Within PBEsol, orthorhombic PdPt5GeSi5 (#25) is found to have a volume of 14.5 Å3/atom. Sr6SnPbO2 (Fm-3m) was studied in PBE, where its volume equals 28.0 Å3/atom. TiW (Cmmm) (-1% biaxial strain in the (001) plane) was studied in EAM (force field), where its volume equals 16.6 Å3/atom. CdZn4S5 (P3m1) was studied in r²SCAN, where its volume equals 20.7 Å3/atom. Within PBEsol, trigonal ordered Ga0.75Al0.25N (#156) (under uniaxial strain of +1.6% in the [0001] direction) is found to have a volume of 11.3 Å3/atom. Within r²SCAN, Cu3VSe2S2 (Cmm2) (-2.4% biaxial strain in the (010) plane) is found to have a volume of 19.9 Å3/atom. monoclinic Li7Mn4CoO12 (#5) (ε_biax = -1% in the (001) plane) was studied in PBEsol (remark: not the ground state), where its volume equals 8.2 Å3/atom. trigonal ordered ZnS0.75Se0.25 (#156) (under uniaxial strain of -2% in the [11-20] direction) was studied in PBEsol, where its volume equals 19.8 Å3/atom. tetragonal CuAlGeSe4 (#82) (ε_biax = +2% in the (100) plane) was studied in PET-MAD-S 1.6 (machine-learned potential), where its volume equals 23.9 Å3/atom. Within PET-OMAD-S (machine-learned potential), fcc elemental barium is found to have a volume of 58.6 Å3/atom. In experiments on Ba (Im-3m), the volume is 63.44 Å³/atom (300 K, diffraction). Within PBE, monoclinic HfTi2VO8 (#8) is found to have a volume of 12.7 Å3/atom. orthorhombic ordered Ga0.2Al0.8P (#44) (under uniaxial strain of +1% in the [010] direction) was studied in GFN1-xTB (tight binding), where its volume equals 21.7 Å3/atom. Within r²SCAN, cubic Zn2Ge (#225) is found to have a volume of 17.7 Å3/atom. orthorhombic K2Ge2Br3I3 (#47) (at 1.5 GPa) was studied in PET-OMat-S (machine-learned potential), where its volume equals 35.9 Å3/atom. orthorhombic MgSc2PbO6 (#44) was studied in r²SCAN, where its volume equals 12.3 Å3/atom. monoclinic TaMoS4 (#12) was studied in PBE+D3(BJ), where its volume equals 18.0 Å3/atom.